Computed values

- HfMoN₂ (Pnnm): PET-MAD-S 1.6 (machine-learned potential) (remark: without LO-TO splitting) highest-frequency Γ mode without LO–TO splitting 624 cm-1
- Mo₂SSe₂Te (P3m1): DFT-HSE06 calculated E_gap 0.00 eV
- LaHBr₂ (R3m): HSE06+D3 (remark: without LO-TO splitting) highest-frequency Γ mode without LO–TO splitting 1023 cm-1
- Al₂Te₂S (P1): DFT-PBEsol mean atomic volume 27.5 Å³/atom
- CaLu₂SnO₆ (R3): SevenNet-0 (machine-learned potential) (remark: without LO-TO splitting) highest-frequency Γ mode without LO–TO splitting 591 cm-1
- Na₄H₂O₂BrCl (Pm): SevenNet-0 (machine-learned potential) B0 22 GPa
- Mg2ZrTi (P4mm): DFT-PBEsol enthalpy of formation 0.02 eV per atom
- CsNaSn2Sb2 (P-3m1): DFT-HSE06 calculated E_gap 0.00 eV
- PNO (P3₂): DFT-HSE06 (remark: doubtful: it includes the strain energy of another functional's geometry) enthalpy of formation -1.27 eV per atom; vs expt.: PNO (alloy, I-42d): formation enthalpy = -371.7 kJ/mol (298 K, high-temperature solution calorimetry in sodium molybdate melt)
- Hf₂NbGe (P4/mmm): DFT-r2SCAN density of states within about 0.2 eV of the Fermi energy 0.672 states/eV per atom, average band velocity magnitude at EF 3.732 10⁵ m/s, isotropically averaged Drude plasma energy 4.122 eV, intraband plasma frequency ωp (E ∥ ab) 4.315 eV, directionally averaged resistivity–mean free path product 12.39 10⁻¹⁶ Ω m², resistivity–mean free path product in the basal plane 10.90 10⁻¹⁶ Ω m²
- Ga4Sb3P (P-43m), -4.5% uniaxial strain along [111]: HISS mean atomic volume 25.3 Å³/atom
- SrPbS₂ (R-3m): evGW0@r2SCAN calculated lowest direct bandgap 2.719 eV